We ran WC on CsCl-type RhIn in Pm-3m and found that its mean atomic volume is 16.3 Å³/atom. Measurements on RhIn (Pm-3m) find a volume of 16.32 Å³/atom (diffraction). When Al$_{4}$P$_{2}$AsSb in Pmm2 is calculated with GFN1-xTB (tight binding), the mean atomic volume is 22.2 Å³/atom. When NaNbO$_{3}$ in R3m is calculated with SCAN, the mean atomic volume is 12.7 Å³/atom. In the lab, NaNbO3 (Pbcm) shows a volume of 11.92 Å³/atom (diffraction). We ran r²SCAN on cubic perovskite CdTiO$_{3}$ in Pm$\bar{3}$m and found that its mean atomic volume is 11.4 Å³/atom. Experimentally, it has a volume of 10.55 Å³/atom (diffraction). When FeCo$_{7}$ in P$\bar{6}$m2 is calculated with MEAM (force field), the mean atomic volume is 11.2 Å³/atom. When Au$_{2}$CoSn in C2/m (0.5 GPa) is calculated with MACE-MPA-0 (machine-learned potential), the mean atomic volume is 17.9 Å³/atom. When CdZnO$_{2}$ in Cmmm is calculated with MACE-MPA-0 (machine-learned potential), the mean atomic volume is 15.3 Å³/atom. We ran GGA-PBEsol on Ba$_{2}$SnPbO$_{6}$ in P4/mmm (4 GPa) and found that its mean atomic volume is 14.5 Å³/atom. When cubic perovskite RbPbI$_{3}$ is calculated with DFT-LDA, the mean atomic volume is 47.2 Å³/atom. We ran DFT-LDA on Mg$_{4}$SeTe$_{3}$ in Pmm2 and found that its mean atomic volume is 31.2 Å³/atom. We ran MS2 on ScPb$_{2}$NbO$_{6}$ in Amm2 (-0.5% (001) biaxial strain) and found that its mean atomic volume is 13.8 Å³/atom. When MgZn$_{3}$O$_{4}$ in P3m1 (under uniaxial strain of -3% in the [0001] direction) is calculated with SevenNet-0 (machine-learned potential), the mean atomic volume is 12.2 Å³/atom. We ran DFT-LDA on Si$_{7}$C$_{6}$Ge in R3m (8 GPa) and found that its mean atomic volume is 10.8 Å³/atom. When MgCdGe$_{2}$O$_{6}$ in R3 (6 GPa) is calculated with GGA-PBEsol, the mean atomic volume is 10.2 Å³/atom. When Be3CdO4 in Pm (-1.5% biaxial strain in the (001) plane) is calculated with CHGNet 0.3.0 (machine-learned potential), the mean atomic volume is 9.6 Å³/atom. We ran GGA-PBE on Cu3Zn2Al in P4/mmm and found that its mean atomic volume is 13.0 Å³/atom. When MgHg$_{7}$O$_{8}$ in P3m1 is calculated with SevenNet-0 (machine-learned potential), the mean atomic volume is 17.6 Å³/atom. When Ta$_{2}$N in I4$_{1}$/amd is calculated with GGA-PBEsol, the mean atomic volume is 13.0 Å³/atom. We ran rev-vdW-DF2 on CaZnGeAs$_{2}$ in P$\bar{6}$m2 and found that its mean atomic volume is 24.8 Å³/atom. We ran SevenNet-l3i5 (machine-learned potential) on YAl$_{2}$Si$_{2}$ in P$\bar{3}$m1 and found that its mean atomic volume is 20.2 Å³/atom. As measured, it has a volume of 20.06 Å³/atom (diffraction). When HCoSe2 in Cmcm (at 5 gigapascals) is calculated with PET-OMat-S (machine-learned potential), the mean atomic volume is 15.8 Å³/atom. We ran PET-OMat-S+D3(BJ) (machine-learned potential) on β-ZrNCl (-3% (0001) biaxial strain) and found that its mean atomic volume is 16.5 Å³/atom. Measurements on unstrained ZrNCl (R-3m) find a volume of 17.29 Å³/atom (diffraction). We ran PET-OMAD-S (machine-learned potential) on PbSiGe$_{2}$ in Pmm2 (under uniaxial strain of +3% in the [100] direction) and found that its mean atomic volume is 26.4 Å³/atom. When cubic GeTe in Fm$\bar{3}$m is calculated with PET-OMAD-S (machine-learned potential), the mean atomic volume is 25.7 Å³/atom. Measurements on it find a volume of 26.81 Å³/atom (diffraction). We ran GGA-PBE on NiMoAl$_{10}$ in P312 and found that its mean atomic volume is 15.3 Å³/atom. We ran r²SCAN on SnSi$_{5}$C$_{6}$ in C2 (15 GPa) and found that its mean atomic volume is 10.5 Å³/atom. We ran CHGNet 0.3.0+D3(BJ) (machine-learned potential) on Zr$_{2}$SnSiO$_{8}$ in I$\bar{4}$m2 (-1% (001) biaxial strain) and found that its mean atomic volume is 12.2 Å³/atom. We ran GFN1-xTB (tight binding) on GeTi$_{3}$O$_{8}$ in Cmmm and found that its mean atomic volume is 9.3 Å³/atom. When WMoO6 in P21/m is calculated with DFT-LDA, the mean atomic volume is 13.5 Å³/atom. When ZrTi$_{3}$O$_{8}$ in P2 (under uniaxial strain of +1.6% in the [001] direction) is calculated with r²SCAN, the mean atomic volume is 10.8 Å³/atom. When HfZrNbN3 in P-3m1 (+1.5% biaxial strain in the (0001) plane) is calculated with GGA-PBEsol, the mean atomic volume is 11.4 Å³/atom. When CaMn$_{2}$Sb$_{2}$ in P$\bar{3}$m1 (6 GPa) is calculated with GGA-PBEsol, the mean atomic volume is 21.8 Å³/atom.